Calculated properties

WMo<sub>3</sub>S<sub>3</sub>Te<sub>5</sub> [Pm, no. 6] (under biaxial strain of +1.6% in the (001) plane) was studied in HSE06@PBE, where its calculated direct gap E<sub>g</sub>,dir equals 1.300 eV.

Within DFT-r2SCAN, MgHg<sub>4</sub>S<sub>5</sub> [I-4, no. 82] (+1.5% [110] uniaxial strain) is found to have an energy difference ΔE with respect to the unstrained lattice of 0.612 meV atom⁻¹ and a σ<sub>uniaxial</sub> (tensile > 0) of 0.548 GPa.

Within DFT-PBEsol, low cristobalite (SiO<sub>2</sub>) (under biaxial strain of +1.2% in the (001) plane) is found to have a V/N of 15 Å3/atom. Experimentally, unstrained SiO2 (P41212) has a volume of 14.40 Å³/atom (338 K, diffraction).

TiPtS<sub>2</sub>Se<sub>2</sub> [P-3m1, no. 164] (under biaxial strain of +3% in the (0001) plane) was studied in rev-vdW-DF2, where its unit-cell edge length a equals 3.692 Å, its lattice parameter c equals 10.62 Å, its D<sub>calc</sub> equals 6.159 g/cm^3, its mean nearest-neighbour (NN) spacing equals 2.507 Å, its minimum first-shell distance around S equals 2.497 Å and its longest S bond length in the first coordination shell equals 2.497 Å.